First-principles data

Al1 Co8 Nb2 Ni1 (P3m1) by SevenNet-0 (machine-learned potential) => K$_{0}$ 177 GPa
Fe1 Pt3 (R$\bar{3}$m), at the lattice parameters of MoPt$_{3}$ by DFT (PBEsol) => K$_{0}$ 197 GPa
Hf3Sn (Pm-3n), on the lattice of Nb3Sn by DFT (PBEsol) => K$_{0}$ 207 GPa
Ba1 Cd2 (P6/mmm) by DFT (PBEsol) => K$_{0}$ 25 GPa
hafnium titanate (Cmmm) by PET-OMat-S (machine-learned potential) => K$_{0}$ 212 GPa [experiment: HfTiO4 (columbite-type (alpha-PbO2), disordered cations, Pbcn): bulk modulus = 147 GPa (ceramic, 300 K, high-pressure x-ray diffraction)]
Cs2AgRhF6 (Fm-3m) by DFT (PBEsol) => K$_{0}$ 53 GPa
C2 Sn1 Ta4 Zn1 (P$\bar{6}$m2) by PET-OMAD-S (machine-learned potential) => K$_{0}$ 174 GPa
Sc2Ti2BiSb (Cmcm) by DFT (PBEsol) => K$_{0}$ 94 GPa